DFT results

Crystal, Space group, System, lab value, Theory, Remark, Result
W2SeTe3, -, "2D sheet, uniaxial strain εyy = +0.75%, y in-plane and ⊥ shortest lattice vector", -, DFT-PBE, doubtful, ionization potential 4.64 eV
cubic strontium titanate, -, -, band gap = 3.3 eV (perovskite), DFT-PBE, -, calculated band gap 1.94 eV
CoTiAl, F-43m, -, -, DFT-PBEsol, -, volume per atom 16.1 Å³ per atom
MoW3S8, "P-6m2, no. 187", pressurized to 6 GPa, "Mo0.25W0.75S2 (alloy, P63/mmc): optical gap = 1.9 eV (1 layer, reflectance contrast at room temperature)", GW (G₀W₀@PBEsol), -, calculated band gap 0.88 eV
CoSi (cobalt monosilicide), "F-43m, no. 216", -, -, DFT-PBEsol, -, volume per atom 15.9 Å³ per atom
HfNbO4, Pc, on the lattice of HfVO4, -, DFT-PBE, "doubtful: the average over energy may be far from the value at the Fermi level itself, and can even change the other way", average DOS within approximately ±0.4 eV of the Fermi level 0.463 states/eV per atom
TiSiO4 (titanium orthosilicate), "P2, no. 3", ε_biax = -0.5% in the (001) plane, -, DFT-PBEsol, -, volume per atom 15.8 Å³ per atom
NbLuN2Br2, -, "2D sheet, constrained to the ScNbN2Br2 lattice", -, DFT-PBEsol, doubtful, electron affinity χ 5.78 eV
Ga3Al2N4As, R3m, -, -, r2SCAN+SOC, doubtful: it includes the strain energy of another functional's geometry, heat of formation -0.71 eV atom⁻¹
Sn2S3Te, "P3m1, no. 156", -, -, PBE+D3(BJ), -, lattice parameter along the a axis 3.747 Å; lattice constant c 24.20 Å; mass per unit volume 5.206 g cm⁻³; average nearest-neighbor distance 2.660 Å; shortest Sn nearest-neighbour distance 2.600 Å; maximum first-shell bond length around tin 2.927 Å
ReWNbS6, -, "2D sheet, ΔL/L0 = +1% along the in-plane direction orthogonal to a shortest lattice vector, other dimensions clamped", -, GLLB-SC, -, calculated band gap 1.76 eV
Mo2Nb2Se5S, "Pm, no. 6", ε_biax = +0.8% in the (001) plane, -, GFN1-xTB (tight binding), -, volume per atom 19.0 Å³ per atom